DFT results

Calculations on Li2BiCl5 [I4/m] with HSE06@PBE yield a computed band gap of 3.05 eV.

Calculations on Ti2HfMoC4 [C2/m] with DFT (LDA) yield a density of states within about 0.2 eV of the Fermi energy of 0.338 states/eV per atom.

Calculations on GeBiSb3Se7 [P3m1] with r2SCAN+rVV10 yield a computed band gap of 0.32 eV.

With DFT (r2SCAN), we obtain for NiAg [R-3m] (biaxially strained by +2% in the (11-20) plane) (remark: doubtful: it includes the strain energy of another functional's geometry) an E_strained − E_unstrained of 17.20 meV per atom.

With GFN1-xTB (tight binding), we obtain for WSSe [Cm] (biaxially strained by +0.8% in the (100) plane) a hole effective mass (harmonic mean over directions) of 0.687 m0, an E_strained − E_unstrained of 1.549 meV per atom and a ⟨σ_∥⟩ (tension positive) of 1.701 GPa.

Calculations on Mn2Co2N [Cmmm] with DFT (LDA) yield a density of states within about 0.2 eV of the Fermi energy of 0.792 states/eV per atom, a spin polarization P close to the Fermi level of 33.25 % and a maximum spin magnetic moment on a single atom of 1.956 μB.

With DFT-PBEsol, we obtain for YScInN3 [P3m1] (remark: without LO-TO splitting) a maximum zone-center phonon frequency (no LO-TO splitting) of 592 cm-1.

With DFT-PBEsol, we obtain for PbGeO3 [Pm-3m] (-2% uniaxial strain along [001]) a ρ_calc of 9.675 g/cm³, a mean nearest-neighbour distance of 2.066 angstrom, a minimum first-shell distance around Ge of 1.882 angstrom, a first-shell Ge bond distance (max.) of 1.933 angstrom and a mean strain normal to the load axis of 0.661 %. When unstrained PbGeO3 (phase not stated) is measured, the density is 6.54 g/cm³ (single crystal).

With DFT-PBE, we obtain for a sheet of SnCuO2 a work function of 4.96 eV.

Calculations on La2YScO6 [Amm2] with DFT (LDA) yield a conduction-band effective mass of 0.98 m0.

With SCAN, we obtain for α-GeTe [R3m] (at 6 GPa) a volume of 24.0 A^3/atom. When GeTe (Fm-3m) at ambient pressure is measured, the volume is 27.16 Å³/atom (diffraction).

With PBE+D3(BJ), we obtain for MgCdZn2S4 [P3m1] a conduction-band effective mass of 0.18 m0.

With Stillinger-Weber (force field), we obtain for wurtzite ZnS [P63mc] (biaxially strained by +1% in the (0001) plane) a volume of 19.9 A^3/atom. As measured, unstrained ZnS (P63mc) has a volume of 19.81 Å³/atom (diffraction).

With HSE06@PBE, we obtain for SrCd3F8 [Pm-3m] (at 8 GPa) a computed band gap of 5.82 eV.

Calculations on ScAlO3 [Cm] (+0.75% biaxial strain in the (100) plane) with PET-OMat-S+D3(BJ) (machine-learned potential) yield a volume of 11.3 A^3/atom. Experiment gives unstrained ScAlO3 (Pnma) a volume of 9.30 Å³/atom (diffraction).

With MACE-MPA-0 (machine-learned potential), we obtain for V4TaC5 [I4/mmm] an isotropic shear modulus μ (Hill approximation) of 194.1 GPa, an isotropic Young's modulus in the Voigt–Reuss–Hill (VRH) scheme of 485.0 GPa, an elastic constant C11 of 585.4 GPa, an elastic constant C12 of 258.2 GPa, an elastic constant C13 of 136.1 GPa and an elastic constant C33 of 672.2 GPa.